Relaxed structures from a DFT study of Cd on Al's site in AlP (F-43m)

They can include metastable forms and reference structures, such as a clean host or a free molecule. Learned potentials proposed many of the starting structures, and made any amorphous part.

A periodic cell (Al26CdP27, charge -1), relaxed in r2SCAN:
54
Lattice="-8.2175 0 8.2175 0 8.2175 8.2175 -8.2175 8.2175 0" pbc="T T T"
P -4.109 4.113 4.11
P -6.846 6.847 4.104
P -9.59 9.589 4.105
Al -5.482 5.48 5.484
Al -8.216 8.215 5.471
Al -10.954 10.953 5.481
P -6.846 4.102 6.849
P -9.588 6.85 6.848
P -4.103 6.847 6.848
P -12.332 9.589 6.845
P -6.848 9.587 6.849
P -9.589 12.333 6.847
Cd -8.222 0.038 8.214
Al -8.217 5.47 8.217
Al -10.964 8.216 8.218
Al -5.47 8.215 8.219
Al -13.687 10.961 8.241
Al -8.216 10.965 8.218
Al -10.954 13.694 8.24
P -9.586 4.104 9.588
P -12.331 6.847 9.587
P -6.848 6.848 9.588
P -9.585 9.588 9.586
P -4.103 9.589 9.59
P -12.322 12.33 9.586
P -6.845 12.332 9.59
P -14.977 9.672 9.675
P -9.656 14.994 9.661
Al -10.952 5.479 10.952
Al -13.691 8.233 10.962
Al -8.217 8.216 10.965
Al -16.413 10.96 10.966
Al -10.959 10.956 10.962
Al -5.479 10.953 10.955
Al -13.692 13.689 10.961
Al -8.235 13.694 10.957
Al -10.959 16.41 10.961
P -9.587 6.846 12.331
P -12.327 9.586 12.327
P -6.844 9.59 12.331
P -15.067 12.33 12.33
P -9.585 12.33 12.323
P -12.325 15.067 12.328
Al -10.961 8.233 13.691
Al -13.692 10.957 13.694
Al -8.237 10.962 13.687
Al -16.414 13.694 13.698
Al -10.958 13.688 13.693
Al -13.693 16.41 13.693
P -9.678 9.678 14.973
P -14.994 14.995 14.995
P -12.329 12.331 15.068
Al -10.964 10.962 16.415
Al -13.697 13.694 16.416

A periodic cell (Al26CdP27, charge +1), relaxed in r2SCAN:
54
Lattice="-8.2175 0 8.2175 0 8.2175 8.2175 -8.2175 8.2175 0" pbc="T T T"
Al -5.453 5.456 0.025
Al -2.729 0.05 2.73
Al -5.473 2.729 2.744
Al -2.739 5.469 2.739
Al -8.193 5.455 2.768
P -4.109 4.094 4.109
P -6.838 6.841 4.115
P -9.567 9.591 4.107
Al -5.488 0.048 5.487
Al -2.743 2.73 5.474
Al -8.236 2.765 5.476
Al -10.945 5.507 5.49
Al -5.478 5.469 5.481
Al -0.023 5.456 5.453
Al -8.203 8.22 5.477
P -4.113 6.841 6.84
P -6.841 9.593 6.843
P -9.591 12.303 6.844
P -6.855 4.106 6.854
P -9.58 6.869 6.856
P -12.33 9.591 6.866
Cd -8.22 0.043 8.215
Al -10.955 2.765 8.202
Al -5.478 2.765 8.234
Al -8.216 5.491 8.217
Al -2.762 5.458 8.194
Al -10.96 8.22 8.231
Al -5.475 8.219 8.206
Al -8.216 10.95 8.218
P -9.579 4.109 9.581
P -12.322 6.841 9.596
P -6.855 6.867 9.581
P -9.592 9.593 9.592
P -4.105 9.592 9.567
P -12.336 12.331 9.603
P -6.843 12.304 9.592
P -14.982 9.642 9.674
P -9.671 14.923 9.677
Al -5.487 5.508 10.948
Al -8.199 2.766 10.959
Al -13.68 8.226 10.974
Al -8.229 8.221 10.96
Al -10.962 10.962 10.964
P -9.595 6.84 12.32
P -12.326 9.585 12.328
P -6.866 9.592 12.329
P -15.049 12.332 12.318
P -9.603 12.333 12.335
P -12.325 15.076 12.327
Al -10.97 8.226 13.681
Al -13.688 10.963 13.692
P -9.672 9.647 14.977
P -14.98 14.924 14.979
P -12.315 12.332 15.051

A periodic cell (Al26CdP27, charge +1, atomic moments summing to 1 μB), relaxed in r2SCAN:
54
Lattice="-8.2175 0 8.2175 0 8.2175 8.2175 -8.2175 8.2175 0" pbc="T T T"
Al -5.448 5.464 0.036
Al -5.475 2.742 2.742
Al -2.734 5.463 2.739
Al -2.761 0.041 2.76
Al -0.017 2.751 2.758
Al -8.183 5.463 2.77
Al -5.44 8.198 2.778
P -4.107 4.107 4.109
P -6.839 6.849 4.128
P -9.583 9.588 4.123
Al -5.46 0.041 5.455
Al -2.741 2.744 5.477
Al -10.944 5.485 5.49
Al -5.479 5.462 5.483
Al -0.036 5.47 5.452
Al -8.212 8.216 5.489
Al -2.767 8.212 5.45
Al -5.482 10.951 5.486
P -6.857 4.102 6.85
P -4.125 6.853 6.839
P -9.585 12.323 6.849
P -9.581 6.851 6.853
P -12.312 9.587 6.852
P -6.85 9.592 6.851
Cd -8.226 0.062 8.208
Al -5.462 2.75 8.196
Al -8.218 5.476 8.218
Al -2.763 5.47 8.178
Al -10.946 8.215 8.222
Al -5.486 8.218 8.215
Al -8.215 10.957 8.22
Al -2.756 10.967 8.221
P -9.584 4.101 9.58
P -12.307 6.849 9.596
P -6.855 6.854 9.579
P -9.585 9.592 9.585
P -4.119 9.591 9.581
P -12.326 12.33 9.6
P -6.845 12.322 9.589
P -14.942 9.662 9.713
P -9.686 14.954 9.7
Al -5.494 5.489 10.942
Al -8.221 8.218 10.949
Al -10.948 10.952 10.953
P -9.596 6.854 12.311
P -12.325 9.605 12.326
P -6.855 9.592 12.315
P -15.053 12.33 12.329
P -9.598 12.333 12.323
P -12.327 15.049 12.326
Al -8.218 10.969 13.677
P -9.697 9.663 14.952
P -14.955 14.953 14.965
P -12.327 12.331 15.054

A periodic cell (Al26CdP27, atomic moments summing to 0.5 μB), relaxed in r2SCAN:
54
Lattice="-8.2175 0 8.2175 0 8.2175 8.2175 -8.2175 8.2175 0" pbc="T T T"
Al -5.455 5.455 0.011
Al -2.73 0.025 2.734
Al -8.199 5.455 2.757
P -4.104 4.102 4.106
P -6.834 6.844 4.106
P -9.568 9.589 4.104
Al -5.478 0.027 5.479
Al -10.944 5.486 5.484
Al -5.475 5.469 5.479
Al -0.008 5.455 5.455
Al -8.204 8.211 5.473
Al -10.955 10.945 5.471
P -6.845 4.101 6.847
P -4.104 6.844 6.838
P -6.84 9.588 6.842
P -9.586 12.309 6.84
P -9.579 6.858 6.851
P -12.325 9.592 6.857
Cd -8.219 0.055 8.212
Al -8.211 5.474 8.213
Al -2.752 5.455 8.201
Al -10.956 8.214 8.224
Al -5.47 8.212 8.208
Al -8.211 10.949 8.215
Al -13.686 10.972 8.237
P -9.577 4.103 9.58
P -12.321 6.843 9.591
P -6.849 6.856 9.581
P -9.586 9.59 9.588
P -4.1 9.589 9.57
P -12.323 12.333 9.594
P -6.838 12.311 9.589
P -14.973 9.657 9.675
P -9.661 14.942 9.666
Al -5.48 5.487 10.948
Al -10.949 5.467 10.95
Al -13.678 8.226 10.967
Al -8.22 8.215 10.958
Al -5.468 10.945 10.956
Al -16.41 10.972 10.96
Al -10.957 10.955 10.961
P -9.589 6.842 12.32
P -12.323 9.587 12.324
P -6.855 9.594 12.325
P -15.051 12.331 12.322
P -9.593 12.333 12.324
P -12.321 15.068 12.325
Al -10.964 8.225 13.678
Al -13.687 10.955 13.69
Al -8.235 10.974 13.686
P -9.675 9.663 14.967
P -14.981 14.944 14.982
P -12.32 12.331 15.054
Al -10.956 10.972 16.413

A periodic cell (Al63CdP64, charge -1), relaxed in r2SCAN:
128
Lattice="-10.9567 0 10.9567 0 10.9567 10.9567 -10.9567 10.9567 0" pbc="T T T"
P -4.109 4.109 4.109
P -6.848 6.849 4.108
P -9.587 9.587 4.104
P -12.329 12.329 4.104
Al -5.479 5.478 5.479
Al -8.222 8.223 5.475
Al -10.957 10.957 5.466
Al -13.691 13.692 5.476
P -6.848 4.109 6.849
P -9.586 6.846 6.844
P -4.109 6.849 6.848
P -12.326 9.589 6.846
P -6.844 9.588 6.844
P -15.068 12.328 6.846
P -9.589 12.325 6.846
P -12.326 15.07 6.845
Al -8.222 5.475 8.222
Al -10.958 8.214 8.214
Al -5.475 8.222 8.222
Al -13.699 10.955 8.215
Al -8.214 10.957 8.214
Al -16.438 13.692 8.223
Al -10.955 13.699 8.214
Al -13.691 16.438 8.222
P -9.585 4.105 9.586
P -12.325 6.847 9.588
P -6.845 6.846 9.586
P -15.068 9.589 9.588
P -9.586 9.587 9.586
P -4.104 9.586 9.586
P -17.81 12.329 9.585
P -12.327 12.328 9.586
P -6.846 12.325 9.589
P -15.068 15.07 9.588
P -9.589 15.068 9.588
P -12.328 17.811 9.586
Cd -10.959 0.013 10.955
Al -10.957 5.466 10.957
Al -13.699 8.214 10.956
Al -8.214 8.214 10.958
Al -16.448 10.957 10.956
Al -10.957 10.956 10.957
Al -5.466 10.956 10.958
Al -19.164 13.705 10.978
Al -13.699 13.699 10.958
Al -8.214 13.699 10.955
Al -16.435 16.436 10.964
Al -10.957 16.448 10.957
Al -13.704 19.166 10.979
P -12.328 4.105 12.328
P -15.069 6.846 12.327
P -9.588 6.846 12.325
P -17.81 9.587 12.326
P -12.327 9.587 12.327
P -6.846 9.588 12.325
P -15.068 12.325 12.325
P -9.586 12.328 12.327
P -4.104 12.329 12.329
P -17.791 15.08 12.327
P -12.325 15.069 12.325
P -6.845 15.07 12.326
P -15.079 17.792 12.327
P -9.586 17.811 12.327
P -20.458 12.412 12.413
P -12.407 20.463 12.408
Al -13.692 5.475 13.692
Al -16.439 8.223 13.691
Al -10.955 8.214 13.699
Al -19.165 10.976 13.705
Al -13.7 10.958 13.7
Al -8.215 10.955 13.699
Al -21.893 13.705 13.706
Al -16.438 13.697 13.698
Al -10.958 13.699 13.699
Al -5.476 13.692 13.691
Al -19.172 16.432 13.698
Al -13.698 16.438 13.698
Al -8.222 16.439 13.691
Al -16.432 19.171 13.698
Al -10.978 19.167 13.704
Al -13.704 21.891 13.704
P -12.327 6.846 15.068
P -15.07 9.588 15.069
P -9.588 9.588 15.068
P -17.792 12.328 15.079
P -12.325 12.325 15.068
P -6.846 12.328 15.067
P -20.544 15.08 15.079
P -15.065 15.065 15.065
P -9.588 15.07 15.068
P -17.805 17.805 15.066
P -12.327 17.792 15.079
P -15.079 20.545 15.079
Al -13.692 8.222 16.438
Al -16.435 10.967 16.435
Al -10.956 10.956 16.447
Al -19.172 13.697 16.432
Al -13.698 13.697 16.438
Al -8.222 13.692 16.437
Al -21.906 16.436 16.435
Al -16.435 16.433 16.435
Al -10.965 16.436 16.435
Al -19.172 19.171 16.438
Al -13.698 19.172 16.432
Al -16.435 21.908 16.435
P -12.327 9.586 17.809
P -15.079 12.328 17.791
P -9.585 12.329 17.809
P -17.806 15.065 17.805
P -12.327 15.08 17.791
P -20.543 17.792 17.791
P -15.065 17.805 17.805
P -17.791 20.545 17.79
Al -13.705 10.976 19.165
Al -16.432 13.697 19.172
Al -10.977 13.706 19.164
Al -19.172 16.438 19.172
Al -13.698 16.432 19.172
Al -21.892 19.166 19.166
Al -16.438 19.171 19.172
Al -19.166 21.891 19.166
P -12.414 12.414 20.456
P -15.079 15.08 20.543
P -17.791 17.792 20.543
P -20.463 20.464 20.462
Al -13.706 13.706 21.893
Al -16.435 16.436 21.905
Al -19.167 19.167 21.891

A periodic cell (Al63CdP64, atomic moments summing to 0.5 μB), relaxed in r2SCAN:
128
Lattice="-10.9567 0 10.9567 0 10.9567 10.9567 -10.9567 10.9567 0" pbc="T T T"
Al -5.476 5.477 0.001
Al -8.198 8.192 0.01
Al -2.732 0.017 2.733
Al -5.477 8.213 2.741
Al -10.947 8.191 2.762
P -4.106 4.104 4.107
P -6.847 6.841 4.109
P -9.58 9.583 4.11
P -12.313 12.33 4.105
Al -5.478 0.017 5.478
Al -10.956 5.477 5.48
Al -5.478 5.471 5.478
Al -0.001 5.477 5.476
Al -13.688 8.222 5.481
Al -8.214 8.213 5.48
Al -2.742 8.213 5.476
Al -10.949 10.953 5.475
Al -13.691 13.693 5.474
P -6.85 4.104 6.85
P -9.586 6.845 6.847
P -4.11 6.84 6.846
P -12.322 9.591 6.849
P -6.844 9.584 6.844
P -9.582 12.327 6.845
P -12.324 15.061 6.844
P -15.063 12.327 6.85
Al -8.225 0.018 8.223
Al -13.697 5.486 8.216
Al -8.22 5.476 8.22
Al -16.433 8.223 8.225
Al -10.953 8.216 8.217
Al -5.479 8.214 8.214
Al -0.01 8.192 8.195
Al -13.694 10.955 8.22
Al -8.212 10.955 8.213
Al -16.439 13.693 8.222
Al -10.953 13.693 8.215
Al -13.7 16.422 8.213
P -9.589 4.108 9.588
P -6.847 6.845 9.586
P -12.325 6.853 9.588
P -15.065 9.591 9.592
P -9.586 9.59 9.586
P -4.109 9.584 9.579
P -17.809 12.33 9.599
P -12.326 12.328 9.587
P -6.845 12.327 9.583
P -15.07 15.062 9.589
P -9.584 15.064 9.584
P -12.331 17.788 9.582
Al -2.759 8.192 10.946
Al -5.474 10.953 10.949
Cd -10.958 0.046 10.956
Al -10.956 5.479 10.956
Al -5.48 5.477 10.955
Al -13.696 8.217 10.959
Al -8.216 8.217 10.954
Al -16.44 10.954 10.964
Al -10.957 10.957 10.957
Al -19.165 13.719 10.979
Al -13.699 13.693 10.96
Al -8.214 13.693 10.954
Al -10.956 16.428 10.957
P -12.323 4.109 12.324
P -15.066 6.845 12.327
P -9.588 6.853 12.325
P -17.804 9.584 12.334
P -12.328 9.59 12.328
P -6.848 9.591 12.322
P -15.069 12.327 12.33
P -9.587 12.328 12.326
P -4.104 12.329 12.313
P -17.791 15.084 12.332
P -12.329 15.065 12.329
P -6.844 15.061 12.324
P -15.081 17.791 12.329
P -9.583 17.788 12.331
P -20.454 12.403 12.418
P -12.403 20.421 12.405
Al -13.693 5.475 13.692
Al -8.216 5.486 13.698
Al -10.959 8.217 13.696
Al -5.48 8.223 13.689
Al -19.155 10.971 13.716
Al -13.701 10.955 13.7
Al -8.219 10.955 13.694
Al -21.891 13.72 13.707
Al -16.437 13.699 13.701
Al -10.959 13.694 13.699
Al -5.473 13.693 13.69
Al -13.698 16.435 13.698
Al -8.213 16.422 13.7
P -12.327 6.845 15.065
P -15.069 9.584 15.068
P -9.592 9.591 15.064
P -17.788 12.328 15.082
P -12.33 12.327 15.068
P -6.849 12.327 15.062
P -20.538 15.085 15.08
P -15.068 15.07 15.068
P -9.589 15.062 15.069
P -17.804 17.816 15.066
P -12.329 17.79 15.082
P -15.067 20.545 15.067
Al -8.225 8.223 16.433
Al -16.435 10.96 16.435
Al -10.964 10.954 16.439
Al -19.169 13.699 16.433
Al -13.7 13.699 16.437
Al -8.222 13.693 16.438
Al -16.435 16.445 16.436
P -12.334 9.583 17.802
P -15.082 12.329 17.787
P -9.599 12.331 17.807
P -17.802 15.07 17.802
P -12.332 15.085 17.79
P -20.541 17.79 17.788
P -15.066 17.816 17.805
P -17.803 20.545 17.803
Al -13.715 10.971 19.153
Al -16.432 13.699 19.169
Al -10.979 13.721 19.162
Al -19.172 16.435 19.172
P -12.416 12.405 20.45
P -15.079 15.084 20.538
P -17.789 17.791 20.541
P -20.467 20.421 20.464
Al -13.705 13.719 21.891

A periodic cell (Al26CdP27, charge -1), relaxed in HSE06:
54
Lattice="-8.2175 0 8.2175 0 8.2175 8.2175 -8.2175 8.2175 0" pbc="T T T"
P -4.107 4.108 4.108
P -6.85 6.849 4.106
P -9.589 9.59 4.101
Al -5.479 5.481 5.481
Al -8.219 8.218 5.473
Al -10.951 10.952 5.484
P -6.845 4.106 6.846
P -9.587 6.845 6.847
P -12.334 9.59 6.846
P -6.845 9.591 6.846
P -9.586 12.336 6.849
P -4.103 6.848 6.852
Cd -8.222 0.041 8.213
Al -8.217 5.468 8.22
Al -10.962 8.216 8.215
Al -5.471 8.218 8.22
Al -13.693 10.958 8.241
Al -8.218 10.96 8.219
Al -10.954 13.695 8.242
P -9.59 4.104 9.59
P -12.33 6.849 9.585
P -6.845 6.847 9.589
P -9.59 9.589 9.59
P -4.1 9.589 9.591
P -12.326 12.328 9.581
P -6.847 12.335 9.586
P -9.643 15.003 9.647
P -14.984 9.662 9.671
Al -10.953 5.482 10.955
Al -13.692 8.231 10.962
Al -8.215 8.216 10.963
Al -16.412 10.958 10.96
Al -10.962 10.961 10.964
Al -5.482 10.952 10.953
Al -13.69 13.687 10.963
Al -8.238 13.695 10.956
Al -10.954 16.407 10.956
P -9.585 6.849 12.331
P -12.325 9.583 12.326
P -6.844 9.588 12.334
P -15.071 12.328 12.328
P -9.58 12.329 12.328
P -12.327 15.073 12.326
Al -10.961 8.231 13.692
Al -13.688 10.959 13.69
Al -8.236 10.958 13.693
Al -16.412 13.696 13.697
Al -10.962 13.687 13.691
Al -13.697 16.407 13.699
P -9.672 9.667 14.978
P -15.008 15.003 15.008
P -12.327 12.329 15.072
Al -10.96 10.958 16.414
Al -13.697 13.697 16.413

A periodic cell (Al26CdP27, net moment 1 μB), relaxed in HSE06:
54
Lattice="-8.2175 0 8.2175 0 8.2175 8.2175 -8.2175 8.2175 0" pbc="T T T"
Al -5.456 5.458 0.023
Al -2.732 0.029 2.736
Al -5.475 2.733 2.741
Al -2.736 5.474 2.739
Al -8.205 5.457 2.767
P -4.108 4.106 4.11
P -6.844 6.851 4.113
P -9.576 9.596 4.106
Al -5.487 0.043 5.489
Al -8.238 2.757 5.48
Al -10.952 5.484 5.49
Al -5.478 5.476 5.482
Al -0.021 5.457 5.455
Al -8.214 8.217 5.479
Al -10.957 10.952 5.478
P -6.848 4.112 6.849
P -4.109 6.852 6.846
P -6.844 9.594 6.846
P -9.584 6.855 6.854
P -12.33 9.601 6.864
P -9.589 12.32 6.85
Cd -8.231 0.079 8.223
Al -8.216 5.475 8.221
Al -2.763 5.457 8.207
Al -10.958 8.217 8.223
Al -5.476 8.217 8.215
Al -8.22 10.947 8.222
Al -13.698 10.975 8.241
P -9.587 4.108 9.587
P -12.324 6.853 9.596
P -6.85 6.858 9.586
P -9.596 9.593 9.597
P -4.104 9.595 9.578
P -12.332 12.334 9.594
P -6.849 12.319 9.59
P -14.979 9.656 9.675
P -9.655 14.947 9.659
Al -5.488 5.483 10.953
Al -13.685 8.228 10.973
Al -8.222 8.217 10.96
Al -16.415 10.972 10.959
Al -10.964 10.964 10.968
P -9.594 6.854 12.325
P -12.327 9.59 12.326
P -6.861 9.6 12.329
P -15.061 12.333 12.327
P -9.592 12.336 12.334
P -12.332 15.072 12.331
Al -10.972 8.23 13.684
Al -13.69 10.958 13.692
P -9.676 9.661 14.972
P -14.993 14.947 14.991
P -12.327 12.334 15.064
Al -10.957 10.97 16.417

A periodic cell (Al26CdP27, charge +1), relaxed in HSE06:
54
Lattice="-8.2175 0 8.2175 0 8.2175 8.2175 -8.2175 8.2175 0" pbc="T T T"
Al -5.445 5.455 0.036
Al -2.724 0.062 2.727
Al -5.474 2.733 2.744
Al -2.738 5.472 2.74
Al -8.182 5.452 2.776
P -4.107 4.098 4.108
P -6.839 6.849 4.119
P -9.564 9.596 4.108
Al -0.033 5.453 5.442
Al -5.493 0.062 5.492
Al -2.742 2.733 5.475
Al -8.234 2.764 5.483
Al -10.942 5.501 5.493
Al -5.476 5.471 5.478
Al -8.207 8.22 5.481
P -4.116 6.848 6.84
P -6.84 9.594 6.842
P -9.586 12.305 6.848
P -6.853 4.112 6.852
P -9.579 6.863 6.855
P -12.328 9.595 6.87
Cd -8.219 0.054 8.215
Al -10.951 2.762 8.202
Al -5.486 2.763 8.233
Al -8.217 5.485 8.22
Al -2.771 5.454 8.184
Al -10.954 8.218 8.228
Al -5.478 8.22 8.208
Al -8.217 10.942 8.219
P -9.583 4.11 9.583
P -12.318 6.85 9.596
P -6.853 6.864 9.579
P -9.595 9.593 9.595
P -4.107 9.596 9.567
P -12.336 12.328 9.601
P -6.847 12.305 9.587
P -14.986 9.634 9.672
P -9.67 14.909 9.676
Al -5.49 5.503 10.944
Al -8.199 2.767 10.954
Al -13.679 8.224 10.975
Al -8.227 8.218 10.955
Al -10.961 10.961 10.965
P -9.596 6.85 12.318
P -12.325 9.586 12.326
P -6.87 9.595 12.326
P -15.048 12.33 12.319
P -9.6 12.332 12.335
P -12.326 15.073 12.328
Al -10.973 8.226 13.68
Al -13.686 10.96 13.691
P -9.668 9.64 14.979
P -14.981 14.909 14.978
P -12.317 12.332 15.053

A periodic cell (Al26CdP27, charge -1), relaxed in DD-RSH-CAM:
54
Lattice="-8.2175 0 8.2175 0 8.2175 8.2175 -8.2175 8.2175 0" pbc="T T T"
P -4.109 4.113 4.11
P -6.846 6.847 4.104
P -9.59 9.589 4.105
Al -5.482 5.48 5.484
Al -8.216 8.215 5.471
Al -10.954 10.953 5.481
P -6.846 4.102 6.849
P -9.588 6.85 6.848
P -4.103 6.847 6.848
P -12.332 9.589 6.845
P -6.848 9.587 6.849
P -9.589 12.333 6.847
Cd -8.222 0.038 8.214
Al -8.217 5.47 8.217
Al -10.964 8.216 8.218
Al -5.47 8.215 8.219
Al -13.687 10.961 8.241
Al -8.216 10.965 8.218
Al -10.954 13.694 8.24
P -9.586 4.104 9.588
P -12.331 6.847 9.587
P -6.848 6.848 9.588
P -9.585 9.588 9.586
P -4.103 9.589 9.59
P -12.322 12.33 9.586
P -6.845 12.332 9.59
P -14.977 9.672 9.675
P -9.656 14.994 9.661
Al -10.952 5.479 10.952
Al -13.691 8.233 10.962
Al -8.217 8.216 10.965
Al -16.413 10.96 10.966
Al -10.959 10.956 10.962
Al -5.479 10.953 10.955
Al -13.692 13.689 10.961
Al -8.235 13.694 10.957
Al -10.959 16.41 10.961
P -9.587 6.846 12.331
P -12.327 9.586 12.327
P -6.844 9.59 12.331
P -15.067 12.33 12.33
P -9.585 12.33 12.323
P -12.325 15.067 12.328
Al -10.961 8.233 13.691
Al -13.692 10.957 13.694
Al -8.237 10.962 13.687
Al -16.414 13.694 13.698
Al -10.958 13.688 13.693
Al -13.693 16.41 13.693
P -9.678 9.678 14.973
P -14.994 14.995 14.995
P -12.329 12.331 15.068
Al -10.964 10.962 16.415
Al -13.697 13.694 16.416

A periodic cell (Al26CdP27, net moment 1 μB), relaxed in DD-RSH-CAM:
54
Lattice="-8.2175 0 8.2175 0 8.2175 8.2175 -8.2175 8.2175 0" pbc="T T T"
Al -5.453 5.456 0.024
Al -2.735 0.031 2.739
Al -5.475 2.733 2.741
Al -2.736 5.474 2.739
Al -8.204 5.455 2.769
P -4.108 4.106 4.11
P -6.844 6.851 4.114
P -9.576 9.597 4.106
Al -5.484 0.045 5.486
Al -8.238 2.759 5.478
Al -10.952 5.484 5.49
Al -5.478 5.476 5.482
Al -0.022 5.455 5.452
Al -8.214 8.217 5.479
Al -10.957 10.952 5.478
P -6.848 4.113 6.849
P -4.109 6.852 6.845
P -6.845 9.594 6.846
P -9.583 6.855 6.854
P -12.329 9.602 6.864
P -9.589 12.319 6.85
Cd -8.231 0.076 8.223
Al -8.216 5.474 8.221
Al -2.766 5.454 8.206
Al -10.958 8.217 8.223
Al -5.476 8.217 8.215
Al -8.22 10.947 8.222
Al -13.697 10.977 8.241
P -9.587 4.108 9.588
P -12.323 6.854 9.596
P -6.851 6.859 9.585
P -9.596 9.593 9.597
P -4.104 9.595 9.578
P -12.332 12.334 9.596
P -6.849 12.319 9.591
P -14.972 9.663 9.682
P -9.665 14.939 9.669
Al -5.488 5.484 10.953
Al -13.683 8.229 10.975
Al -8.222 8.217 10.96
Al -16.414 10.974 10.961
Al -10.963 10.963 10.967
P -9.595 6.854 12.325
P -12.327 9.592 12.326
P -6.861 9.601 12.328
P -15.06 12.333 12.327
P -9.594 12.336 12.334
P -12.332 15.07 12.331
Al -10.974 8.23 13.682
Al -13.69 10.957 13.693
P -9.683 9.669 14.965
P -14.982 14.938 14.98
P -12.327 12.334 15.063
Al -10.959 10.972 16.417

A periodic cell (Al26CdP27, charge +1), relaxed in DD-RSH-CAM:
54
Lattice="-8.2175 0 8.2175 0 8.2175 8.2175 -8.2175 8.2175 0" pbc="T T T"
Al -5.443 5.453 0.037
Al -2.727 0.064 2.73
Al -5.474 2.733 2.745
Al -2.739 5.472 2.74
Al -8.181 5.45 2.778
P -4.107 4.098 4.108
P -6.839 6.849 4.119
P -9.564 9.597 4.108
Al -0.034 5.451 5.44
Al -5.49 0.065 5.489
Al -2.742 2.733 5.475
Al -8.235 2.766 5.481
Al -10.942 5.502 5.493
Al -5.476 5.471 5.478
Al -8.207 8.22 5.481
P -4.117 6.848 6.839
P -6.84 9.594 6.842
P -9.587 12.305 6.848
P -6.853 4.113 6.851
P -9.578 6.863 6.856
P -12.327 9.596 6.87
Cd -8.22 0.05 8.214
Al -10.953 2.763 8.202
Al -5.484 2.765 8.233
Al -8.217 5.484 8.22
Al -2.773 5.452 8.183
Al -10.954 8.218 8.227
Al -5.478 8.22 8.208
Al -8.217 10.942 8.219
P -9.584 4.11 9.584
P -12.317 6.85 9.597
P -6.854 6.865 9.579
P -9.595 9.593 9.595
P -4.108 9.597 9.567
P -12.337 12.329 9.603
P -6.847 12.304 9.587
P -14.979 9.641 9.679
P -9.682 14.899 9.688
Al -5.491 5.504 10.943
Al -8.198 2.768 10.955
Al -13.677 8.225 10.977
Al -8.227 8.218 10.955
Al -10.961 10.961 10.964
P -9.597 6.85 12.318
P -12.325 9.587 12.326
P -6.87 9.596 12.325
P -15.047 12.33 12.318
P -9.601 12.332 12.335
P -12.326 15.072 12.327
Al -10.974 8.226 13.678
Al -13.687 10.959 13.691
P -9.675 9.647 14.972
P -14.968 14.9 14.966
P -12.317 12.332 15.052
